Simulation summary

| Compound | Symmetry | Case | Theory | Result | experimental value |
|---|---|---|---|---|---|
| cubic NbNi2Sn | Fm-3m | (110) facet, d_slab = 13.0 Å | HSE06 | calculated bandgap 0.00 eV | bulk NbNi2Sn (Fm-3m): band gap 0 eV (a metal, no gap) |
| monoclinic CsBr2 | C2/m | - | r2SCAN | average volume per atom 47.0 Å³ per atom | - |